Simulation summary

GaInP2 (Cmmm, #65), at 3 GPa; PET-OMat-S (machine-learned potential); cell volume per atom 23.8 Å³/atom
Zn2CdCu3S6 (P3m1, #156); GGA-PBEsol; cell volume per atom 18.8 Å³/atom
GaAl3N4 (P-43m, #215); PET-MAD-S 1.6 (machine-learned potential); cell volume per atom 10.7 Å³/atom
InCd2AgS4 (I-42m, #121), at 3 GPa; r²SCAN; cell volume per atom 23.9 Å³/atom
NbS (P-6m2, #187), +2% biaxial strain in the (10-10) plane; N12-SX; cell volume per atom 15.5 Å³/atom [expt.: unstrained NbS (P-6m2): volume = 15.55 Å³/atom (diffraction)]
Ag5Zr (P4/mmm, #123); GGA-PBEsol; cell volume per atom 17.4 Å³/atom
NiRh3Ca2 (R-3m, #166), -2% uniaxial strain along [1-100]; GGA-PBEsol; cell volume per atom 16.5 Å³/atom
Ti2TaSiC4 (P3m1, #156), -0.8% uniaxial strain along [0001]; OFR2; cell volume per atom 12.6 Å³/atom
Nb4AsP3 (C2, #5); HSE; cell volume per atom 16.0 Å³/atom
AlRh2Ta (P4/mmm, #123); r²SCAN; cell volume per atom 14.4 Å³/atom
β′-MoO3 (P21/c); CHGNet 0.3.0 (machine-learned potential) (remark: doubtful); cell volume per atom 14.8 Å³/atom [expt.: volume = 13.18 Å³/atom (diffraction)]
Ti4SiC2S (P-6m2, #187); PET-OMat-S (machine-learned potential); cell volume per atom 12.8 Å³/atom